| Compound | Symmetry | Theory | Average volume per atom [Å³/atom] | observed |
|---|---|---|---|---|
| Ti4NiSb4 | C2/m | DFT (r2SCAN) | 20.2 | - |
| B2 muriate of potash | - | DFT (r2SCAN) | 26.8 | KCl (Fm-3m): volume = 31.08 Å³/atom (298 K, diffraction) |
| AgCaSr | Cmcm | DFT (r2SCAN) | 35.8 | - |
| Sr4PS2Cl | Cmmm | DFT (r2SCAN) | 28.7 | - |
| IrTe6Br3 | R-3c | r²SCAN+D4 | 31.4 | - |
| Ta2NiC | P63/mmc | DFT (r2SCAN) | 13.3 | - |
| TaTiP | P-62m | DFT (r2SCAN) | 15.3 | - |
| VTiCl6 | R-3 | DFT (PBE) | 22.6 | - |
| In6HgGd | Fm-3m | DFT (r2SCAN) | 25.5 | - |
| Cs2HgMnCl6 | Fm-3m | r²SCAN+U | 28.5 | - |
| V2PbO5 | Pmmn | r²SCAN+rVV10 | 12.8 | - |
| Y2La2N2S3 | C2/m | DFT (PBE) | 23.4 | - |
| NiYbSr3O6 | C2/c | r²SCAN+U | 13.8 | - |
| ThUOs2B6 | P-6m2 | DFT (PBE) | 11.8 | - |
| CsFe2Ni4Se2 | P4/mmm | DFT (PBE) | 17.3 | - |
| VCs2O3 | Cmcm | r²SCAN+U | 19.4 | - |